Computed values

When Hf6RhPb2 (P-62m) is calculated with PBEsol+DMFT, the largest lasting moment of a d shell in the paramagnet is 0.000 μB, the largest instantaneous moment of a d shell is 1.253 μB and the mass enhancement of the quasiparticles is 1.005.

We ran HSE06+D3(BJ) on C3H5As3O8 (Cmc21) and found that its theoretical smallest direct gap is 3.958 eV and its hole mass (harmonic mean over directions) is 2.011 m_e.

We ran HSE06 hybrid DFT on ordered La2GeS0.5Se0.5 (Cmmm) (under 0.5 GPa) and found that its theoretical band gap is 0.00 eV.

We ran TM on HfZr2SnTe8 (P2/m) and found that its density of states within about 0.4 eV of the Fermi level is 0.329 states/eV per atom.

We ran Stillinger-Weber (force field) on Cd2SeTe (P3m1) and found that its volume is 30.7 Å³ per atom.

When MnFe2SiGe (P2/m) is calculated with HSEsol, the density of states within about 0.4 eV of the Fermi level is 0.356 states/eV per atom, the spin polarisation near the Fermi level is -27.58 % and the largest spin moment on one atom is 3.912 μB.

When Cu6SiO8 (F-43m) is calculated with r2SCAN meta-GGA, the net magnetic moment is 0.40 μB per atom.

When PdSnSe4 (P21/c) is calculated with r2SCAN+rVV10, the shortest distance from Pd to another atom is 2.490 Å.

We ran r2SCAN meta-GGA on In2Bi3Sb (P-6m2) (-4.5% axial strain in the [0001] direction) (remark: doubtful: the k-mesh, or the interpolation on it, may be too coarse) and found that its mean transverse strain is 0.643 %.

When In4Ga2Se5S (P3m1) (at 4 GPa) is calculated with vdW-DF, the hole mass (harmonic mean over directions) is 0.179 m_e.

We ran r2SCAN meta-GGA on MgPt4PdSb (P4/mmm) ((001) biaxial strain, ε = +1.5%) and found that its strain normal to the (001) plane is -1.793 %.

We ran HSE06+D3 on C6H10F6N2Si (P2/c) and found that its theoretical smallest direct gap is 5.595 eV.

When YSc2Ge4 (Immm) is calculated with HISS+SOC, the theoretical band gap is 0.00 eV.

We ran HISS on ordered Cd0.6Hg0.4S0.2Te0.8 (R3m) and found that its mean electron effective mass is 0.09 electron masses.

We ran HSE06 hybrid DFT on Ga7P6Sb (Cm) and found that its theoretical band gap is 1.57 eV.

We ran r2SCAN meta-GGA on 2H-CuAlO2 (+1.6% axial strain in the [11-20] direction) and found that its mean electron effective mass is 0.71 electron masses.

We ran GFN1-xTB (tight binding) on ordered Si0.5Ge0.4Sn0.1 (Imm2) (-2.4% axial strain in the [001] direction) and found that its volume is 23.6 Å³ per atom.

We ran PET-OMAD-S (machine-learned potential) on ordered ZrMo1.5W0.5O8 (P1) ((001) biaxial strain, ε = -1%) and found that its volume is 12.7 Å³ per atom.

We ran r2SCAN+rVV10 on C4N5S3 (P-1) and found that its density of states within about 0.4 eV of the Fermi level is 0.177 states/eV per atom.

When MgZn2O3 (I-4m2) is calculated with MACE-MPA-0 (machine-learned potential), the formation energy is -1.96 eV per atom.

When B19 TiPd (Pmma) (-1.2% axial strain in the [100] direction) is calculated with r2SCAN meta-GGA, the lattice constant a is 4.505 Å, the lattice constant b is 2.789 Å, the lattice constant c is 4.900 Å, the density is 8.323 g/cm³, the mean distance to the nearest neighbour is 2.703 Å and the shortest distance from Ti to its first shell of neighbours is 2.703 Å. Experiment gives TiPd (Pmma) a = 4.55 Å (powder, X-ray diffraction, on the paper's own axes).

We ran r2SCAN meta-GGA on ZrPo (P63/mmc) (+0.5% axial strain in the [1-100] direction) and found that its lattice constant a is 3.847 Å, its lattice constant c is 8.205 Å, its density is 9.514 g/cm³, its mean distance to the nearest neighbour is 3.020 Å, its shortest distance from Zr to its first shell of neighbours is 3.020 Å and its longest distance from Zr to its first shell of neighbours is 3.022 Å. Experimentally, unstrained ZrPo (P63/mmc) has a = 4.031, c = 6.907 Å (diffraction).

When Be2Ge2P3Bi (C2) is calculated with HSE06 hybrid DFT, the theoretical smallest direct gap is 1.233 eV and the hole mass (harmonic mean over directions) is 0.209 m_e.

When Pb3CdSe4 (P4/mmm) ((100) plane strained biaxially by +2%, remaining dimensions unchanged) is calculated with GFN1-xTB (tight binding), the energy relative to the unstrained cell is 10.61 meV/atom and the mean in-plane stress, positive in tension is 3.132 GPa.